DFT results

r2SCAN+rVV10 predicts that CsNi2In9 (space group P6/mmm) has a formation energy from the elements of -0.2 eV per atom. vdW-DF3-opt2 predicts that NdBiOS2 (space group P4/nmm) (remark: 4f levels left out) has a theoretical energy gap of 0.8 eV. a Pourbaix diagram (r2SCAN, with tabulated energies of ions and oxides) predicts that WCoB (space group Pnma) (pH: 7) has a Pourbaix decomposition energy at pH 7 and 0 V of 0.94 eV per atom, a mole fraction of constituent elements other than O and H leached or evolved as gas at 0 V, pH 7 of 100 % and a PBR based on oxygen-containing solid products (pH 7, 0 V) of 0.0. HSE06 predicts that Pb7Ti8GeO32 (space group Fmm2) has a magnetization M of 0.0 μ_B/atom. r2SCAN gives the (110) facet of Rb2HgF4 (space group I4/mmm) a surface energy σ of 0.2 J/m2. r2SCAN, with a core hole gives TlBi2Se4 (space group R-3m) (element: Bi) a mean EB(Bi 4f7/2) with the core hole included of 157.35 eV and a largest Bi 4f7/2 core-level shift between any two sites of 0.00 eV. rev-vdW-DF2 predicts that Ga7SbSe20 (space group Cm) has a density of 5.04 g cm⁻³ and an energy above the convex hull of competing phases of 48 meV per atom. HSE06 predicts that LiAuS (space group Fddd) has a theoretical energy gap of 2.2 eV. r2SCAN+rVV10 gives the (10-11) facet of Y3SnN2 (space group P63/mmc) a surface energy σ of 1.5 J/m2. r2SCAN predicts that the (0001) facet of Re7B3 (space group P63mc) has a molecular CH4 adsorption energy (DFT, r2SCAN) of -0.16 eV. r2SCAN gives Gd4NiTe2 (space group Pnma) a theoretical energy gap of 0.0 eV. r2SCAN gives Cs5GeAs3 (space group Pnma) a magnetization M of 0.0 μ_B/atom. r2SCAN gives Mn12Ge5 (space group C2/m) a largest atomic magnetic moment of 3.72 Bohr magnetons, a magnetization of 0.00 T, an unsigned degree of spin polarisation at EF of 0.00 % and an energetic preference for ferromagnetism over the lowest-lying alternative ordering of -82 meV per magnetic atom. r2SCAN+rVV10 predicts that the (201) facet of BaTaO2N (barium tantalum oxynitride) (space group P4/mmm) has an ionization potential (IP) of 4.6 eV. r2SCAN predicts that Ti6PtZn (space group Pm-3) has a cell volume per atom of 16 Å³/atom. r2SCAN gives Cu2CdSnTeS3 (space group Cm) a magnetization M of 0.0 μ_B/atom.